First-principles data

compound & space group & system & theory & remark & result & experiment \\
\hline
cubic LiSmS$_{2}$ & Fd$\bar{3}$m & - & v2-sregTM & - & magnetic moment 1.2 μ_B/atom & - \\
cubic ytterbium dodecaboride & Fm$\bar{3}$m & - & PET-OMat-S (machine-learned potential) & - & V/N 8 Å^3/atom & volume 7.98 Å³/atom (110 K, diffraction) \\
tetragonal LaMnNP & P4/nmm & NSP calculation & TM & doubtful: it includes the strain energy of another functional's geometry & energy relative to the FM-initialized state 166.7 meV per Mn atom & - \\
MgTiVO4 & Cm & - & MACE-MPA-0 (machine-learned potential) & not the ground state & min. optical phonon freq. at Γ (imag. as negative) 51.66 cm-1 & - \\